Calculated properties

Al2GaYN4 (Pmm2, orthorhombic), +2.4% uniaxial strain along [010]; HSE06; atomic volume 12.3 Å^3/atom
AlScAg2O4 (P-6m2, hexagonal), 2 + 2 superlattice; BEEF-vdW; atomic volume 13.0 Å^3/atom
Li2O (Fm-3m, cubic), -0.5% uniaxial strain along [001]; WC; atomic volume 8.3 Å^3/atom; vs measured: unstrained Li2O (Fm-3m): volume 8.23 Å³/atom (diffraction)
Zn2HgS2Se (Imm2, orthorhombic); HSE06; atomic volume 22.8 Å^3/atom
NbIr2Ga (I4/mmm); MS1; atomic volume 14.8 Å^3/atom
Bi2MgO6 (P-31m, trigonal); MS-PBEl; atomic volume 13.4 Å^3/atom
Ru2SrAs2 (I4/mmm, tetragonal); AM05; atomic volume 19.1 Å^3/atom
Ta3TiRh2 (P4mm); PBEsol; atomic volume 16.0 Å^3/atom
MgNi (R-3m); r2SCAN; atomic volume 14.3 Å^3/atom
Sn3PbTe3Se (Amm2, orthorhombic); r2SCAN; atomic volume 32.1 Å^3/atom
D019 Ir3Mo, +0.75% biaxial strain in the (0001) plane; HSE06; atomic volume 14.3 Å^3/atom; vs measured: unstrained Ir3Mo (P63/mmc): volume 14.29 Å³/atom (diffraction)
CuIn (P6_3/mmc, hexagonal), at 5 GPa; LDA; atomic volume 17.0 Å^3/atom
Nb6CN2 (P-31m, trigonal); HSE06; atomic volume 13.4 Å^3/atom
Bi2Ti2ZrSc (I4mm, tetragonal); LDA; atomic volume 20.7 Å^3/atom
CdCs2GeS4 (I-4, tetragonal); LDA; atomic volume 28.3 Å^3/atom
Ni5V (P-62m, hexagonal); MACE-MPA-0 (machine-learned potential); atomic volume 11.1 Å^3/atom